Calculated properties

PBE gives hexagonal ordered MnSe0.5Te0.5 (P-6m2) (on the lattice of Mn2STe) (remark: doubtful) a near-Fermi-level density of states (DOS, window half-width ≈ 0.2 eV) of 0.172 states/eV per atom.
PBE gives CsCl-type MgPd (Pm-3m) a B_0 of 95 GPa.
PBE predicts that trigonal Cd3SSeTe (P3m1) has an a of 4.417 Å, a lattice constant c of 10.85 Å, a ρ_calc of 5.216 g/cm³ and a nearest-neighbor distance averaged over all atoms of 2.659 Å.
PBE gives orthorhombic ordered Si0.5Ge0.5 (Imm2) (remark: without LO-TO splitting) a highest phonon wavenumber at q = 0 (without LO–TO splitting) of 450 cm-1. When Si0.5Ge0.5 (diamond-type random alloy, Fd-3m) is measured, the highest zone-centre phonon is 490 cm⁻¹ (film, 300 K, Raman scattering).